We ran SevenNet-l3i5 (machine-learned potential) on GaCuHf (P-6m2, no. 187) and found that its lowest ω_opt(Γ) (< 0 if imaginary) is 50.81 cm⁻¹.
When GaNi2Pt (P4/mmm, no. 123) is calculated with LDA, the formation energy is -0.4 eV per atom.
We ran r2SCAN on Cd3MgTeS3 (Cm, no. 8) and found that its hole effective mass (harmonic mean over directions) is 0.414 m₀, its highest Γ-point phonon frequency of the simulation cell is 335.6 cm⁻¹ and its formation energy referenced to the I-42m phases of MgCd3Te4 and MgCd3S4 is 23.98 meV per atom.
In the lab, Cd2SnO4 (Pbam) shows a volume of 12.51 Å³/atom (diffraction). We ran HSE06 on cadmium stannate (Cd2SnO4) (C2/m, no. 12) and found that its cell volume per atom is 14 Å^3/atom.
We ran PBEsol on Al4AuPt5Ca2 (Cmmm, no. 65) (+1.5% strain applied along the [001] axis) and found that its unit-cell parameter a is 5.534 Å, its b is 9.633 Å, its unit-cell edge length c is 8.001 Å, its calculated density is 10.59 g cm⁻³, its average nearest-neighbor distance is 2.651 Å and its shortest Au–neighbor distance in the first coordination shell is 2.614 Å.
We ran PBEsol on InLuSe2 (R3m, no. 160) and found that its formation energy is -1.2 eV per atom.
When Ag4Au2TaNbSe7S (Pm) is calculated with PBEsol, the polycrystalline longitudinal sound velocity is 2.758 km/s, the vt (polycrystal) is 1.496 km/s and the elastic-constant Debye temperature TD is 164.5 K.
When MgSnO3 (C2/m) is calculated with r2SCAN, the calculated density is 5.380 g cm⁻³, the average nearest-neighbor distance is 2.001 Å, the unit-cell parameter a is 11.44 Å, the b is 3.174 Å, the unit-cell edge length c is 6.815 Å and the β angle of the conventional unit cell is 107.5 °.
We ran PBEsol+D3(BJ) on BiNa2K (Fm-3m, no. 225) and found that its VRH shear modulus G is 16.51 GPa, its Young's modulus (Voigt–Reuss–Hill average) is 39.28 GPa, its elastic stiffness coefficient c11 is 35.01 GPa, its elastic stiffness coefficient c12 is 14.12 GPa and its elastic stiffness coefficient c44 is 22.44 GPa.
As measured, Cd0.4Zn0.6O (alloy, wurtzite, P63mc) has an optical gap of 2.95 eV (direct, electrodeposited polycrystalline film, optical transmission). We ran HSE06 on ordered Cd0.4Zn0.6O (Cm, no. 8) (+1.2% strain applied along the [100] axis) and found that its calculated smallest direct gap is 1.626 eV, its strain energy is 0.821 meV per atom and its uniaxial normal stress (compression negative) is 1.640 GPa.
We ran r2SCAN on CdZn2Mg3Cl6 (C2/m, no. 12) (remark: doubtful: it relaxed to a cell whose proportions differ from the given one's by over 8%) and found that its cell volume per atom is 27 Å^3/atom.
We ran MS-B86bl on AlNi5 (Cmmm, no. 65) (-3% strain applied along the [001] axis) and found that its density of electronic states g(E) within roughly 0.2 eV on either side of the Fermi level is 0.728 states/eV per atom, its degree of spin polarisation around EF is -45.03 % and its maximum atom-resolved spin moment is 0.474 μB.
We ran OFR2 on MoSiN2 (P3m1, no. 156) (fixed MoAlN2 cell) and found that its calculated energy band gap is 0.0 eV.
Experimentally, LiZnAs (F-43m) has a band gap of 1.51 eV (300 K, optical absorption edge). We ran PBEsol+D3(BJ) on half-Heusler LiZnAs (F-43m) and found that its calculated energy band gap is 0.9 eV.
When AuNb (Cmme, no. 67) is calculated with PBEsol, the density of electronic states g(E) within roughly 0.2 eV on either side of the Fermi level is 0.601 states/eV per atom, the average vF is 5.289 10⁵ m/s, the VRH shear modulus G is 36.93 GPa, the Young's modulus (Voigt–Reuss–Hill average) is 103.9 GPa, the νH is 0.407 and the polycrystalline longitudinal sound velocity is 4.087 km/s.
When TaNb (Fd-3m) is calculated with HSE06, the density of electronic states g(E) within roughly 0.2 eV on either side of the Fermi level is 1.128 states/eV per atom and the average vF is 6.493 10⁵ m/s.